TiVGe2Si2 (F222, orthorhombic) by PET-MAD-S 1.6 (machine-learned potential) -> modulus of rigidity (Hill average) 109.8 GPa, E_VRH 260.2 GPa
Li4NbO4 (I4/m, tetragonal) by BLYP (remark: doubtful: it includes the strain energy of another functional's geometry) -> formation enthalpy -2.34 eV per atom
CdI2-type ferrous bromide (P-3m1, trigonal) by DFT-r2SCAN -> total magnetic moment per atom 1.33 μ_B/atom [experiment: saturation moment per atom 1.416 μB (in a saturating field, 4.2 K, magnetization above the metamagnetic transition at 3.15 T)]
SiGeO4 (P21/c, monoclinic), under biaxial strain of +2.25% in the (001) plane by PET-OMat-S (machine-learned potential) -> total energy per atom referenced to zero strain 10.82 meV/atom, average of the two in-plane principal stresses (tension taken as positive) 8.199 GPa
Si2GeN4 (P21/m, monoclinic), uniaxial strain ε = +1% along [100] by GFN1-xTB (tight binding) -> atomic volume 11.9 Å^3/atom
ZrRu2N3 (I4/mmm) by DFT-PBE -> total magnetic moment per atom 0.21 μ_B/atom
Sc4InN5 (R-3m, rhombohedral), uniaxial strain ε = +0.75% along [11-20] by DFT-PBEsol -> atomic volume 11.5 Å^3/atom
cadmium metastannate (CdSnO3) (Pnma, orthorhombic) by DFT-r2SCAN -> formation enthalpy -1.66 eV per atom
α-bismuth by DFT-PBE -> highest Γ-point phonon frequency of the simulation cell 101.0 cm⁻¹
Li4AsH (I41/a, tetragonal), uniaxial strain ε = -1.5% along [001] by r²SCAN+D3(BJ)-ATM -> calculated lowest direct bandgap 1.771 eV
zinc-blende gallium antimonide (F-43m, cubic) by SevenNet-0 (machine-learned potential) -> hardness (Vickers, empirical estimate) 2.439 GPa, longitudinal wave velocity of the polycrystalline aggregate 3.444 km s⁻¹, transverse acoustic velocity v_T in polycrystalline form 1.747 km s⁻¹, θ_D^el 187.5 K [experiment: Knoop hardness 450 kgf/mm² (25 g load, orientation-dependent), longitudinal speed of sound 4.3 km/s, transverse speed of sound 2.52 km/s, Debye temperature 265 K]
In3P2As (I-4m2, tetragonal) by PBE0 -> calculated lowest direct bandgap 1.645 eV
CoCu3In4 (P3m1, trigonal) by DFT-PBEsol -> atomic volume 17.7 Å^3/atom
Al3As2Sb (P3m1) by WC -> reciprocal of the direction-averaged inverse hole effective mass 0.314 mₑ
Ti3Ni3Ge2Si (P-6, hexagonal) by optB88-vdW -> formation enthalpy -0.65 eV per atom
C3Sn (R3m, rhombohedral) by DFT-PBEsol -> calculated energy band gap 0.00 eV